Q: What does PBEsol give for orthorhombic In3Al2As2Bi3 (Imm2)?
A: The mean atomic volume is 31.4 Å^3/atom.

Task: estimate the SevenNet-l3i5 (machine-learned potential) result for orthorhombic MgIn2Ru3Ir3Sn3 (Imm2).
Answer: mean atomic volume 16.8 Å^3/atom

Q: What does r²SCAN give for ZnSiN2 (I-42d) (-1% biaxial strain in the (110) plane)?
A: The mean atomic volume is 10.1 Å^3/atom.

Task: estimate the r²SCAN result for orthorhombic HfGeO4 (Pmmm).
Answer: mean atomic volume 11.1 Å^3/atom
In the lab, HfGeO4 (I41/a) shows a volume of 10.34 Å³/atom (diffraction).

Task: estimate the PET-OMat-S (machine-learned potential) result for cubic TiFeNiAl (F-43m) (+3% biaxial strain in the (001) plane).
Answer: mean atomic volume 12.9 Å^3/atom

Task: estimate the PET-OMAD-S (machine-learned potential) result for orthorhombic K2Na2MgZn3P4 (Fmm2).
Answer: mean atomic volume 21.1 Å^3/atom

Task: estimate the PET-OMat-S (machine-learned potential) result for monoclinic KI2 (C2/m).
Answer: mean atomic volume 51.0 Å^3/atom

Task: estimate the PET-OMAD-S (machine-learned potential) result for Cd2HgSeTe2 (Imm2).
Answer: mean atomic volume 32.3 Å^3/atom

Q: What does PET-OMAD-S (machine-learned potential) give for cubic ReO3 (Pm-3m) (at 6 GPa)?
A: The mean atomic volume is 12.9 Å^3/atom.
As measured, ReO3 (Pm-3m) at ambient pressure has a volume of 13.02 Å³/atom (diffraction).

Q: What does PBEsol+D3(BJ) give for wurtzite ZnTe (+2% biaxial strain in the (11-20) plane)?
A: The mean atomic volume is 28.5 Å^3/atom.
Experiment gives unstrained ZnTe (P63mc) a volume of 27.59 Å³/atom (diffraction).

Task: estimate the MS-B86bl result for rhombohedral PbHfO3 (R3m).
Answer: mean atomic volume 14.5 Å^3/atom
In experiments on PbHfO3 (Pbam), the volume is 14.12 Å³/atom (diffraction).

Task: estimate the optB86b-vdW result for tetragonal LaAu4 (I4/mmm).
Answer: mean atomic volume 21.5 Å^3/atom

Q: What does HISS give for tetragonal TiTa2Nb3 (P4/mmm)?
A: The mean atomic volume is 17.8 Å^3/atom.

Q: What does r²SCAN give for cubic Cr2Ni (Fd-3m)?
A: The mean atomic volume is 11.3 Å^3/atom.

Task: estimate the HSE06 result for hexagonal Mg3Sc3Pt2 (P-62m).
Answer: mean atomic volume 20.5 Å^3/atom

Q: What does r²SCAN give for Zr6C2O (P-31m)?
A: The mean atomic volume is 16.9 Å^3/atom.

Q: What does r²SCAN give for orthorhombic ZnHg3S4 (Amm2)?
A: The mean atomic volume is 25.5 Å^3/atom.

Task: estimate the PBEsol result for NaCl-type ThN.
Answer: mean atomic volume 16.8 Å^3/atom
In the lab, it shows a volume of 17.01 Å³/atom (diffraction).

Task: estimate the r2SCAN+D3(BJ)-ATM result for trigonal In3AlAs4 (P3m1) (-0.75% biaxial strain in the (0001) plane).
Answer: mean atomic volume 26.4 Å^3/atom

Task: estimate the PET-MAD-S 1.6 (machine-learned potential) result for orthorhombic Co2RhNi3Mg6 (Immm).
Answer: mean atomic volume 13.6 Å^3/atom

Task: estimate the vdW-DF3-opt1 result for rhombohedral Si4Ge3Sn (R3m).
Answer: mean atomic volume 22.8 Å^3/atom

Task: estimate the SevenNet-l3i5 (machine-learned potential) result for trigonal CrCdInF6 (P312).
Answer: mean atomic volume 18.0 Å^3/atom

Q: What does HSE06 give for tetragonal HfZrRu2Sb2 (P-4m2) (+2.4% uniaxial strain along [110])?
A: The mean atomic volume is 20.8 Å^3/atom.

Task: estimate the MACE-MPA-0+D3(BJ) (machine-learned potential) result for α-B (R-3m) (-2.4% biaxial strain in the (0001) plane).
Answer: mean atomic volume 6.7 Å^3/atom
In the lab, unstrained B (R-3m) shows a volume of 7.32 Å³/atom (diffraction).

Task: estimate the SevenNet-0 (machine-learned potential) result for monoclinic Ag2PbSnS2Se2 (C2).
Answer: mean atomic volume 27.0 Å^3/atom

Q: What does PET-OMat-S (machine-learned potential) give for monoclinic Pb2SiGe3 (Cm)?
A: The mean atomic volume is 28.9 Å^3/atom.

Q: What does PET-OMat-S (machine-learned potential) give for trigonal Cd4Bi (P-3m1)?
A: The mean atomic volume is 25.6 Å^3/atom.

Task: estimate the PET-OMat-S (machine-learned potential) result for trigonal KGeAs (P3m1).
Answer: mean atomic volume 28.4 Å^3/atom

Q: What does r²SCAN give for monoclinic Li2Ba2ZrS5 (C2/m) (+1% biaxial strain in the (001) plane)?
A: The mean atomic volume is 23.7 Å^3/atom.

Task: estimate the r²SCAN result for AgPt3 (Pmmm).
Answer: mean atomic volume 15.7 Å^3/atom
When AgPt3 (Pm-3m) is measured, the volume is 14.83 Å³/atom (diffraction).

Q: What does PBEsol give for hexagonal AuCuGa2O4 (P-6m2) (at 4 GPa)?
A: The mean atomic volume is 11.2 Å^3/atom.

Q: What does SOGGA11 give for tetragonal AlInN2 (P-4m2)?
A: The mean atomic volume is 12.8 Å^3/atom.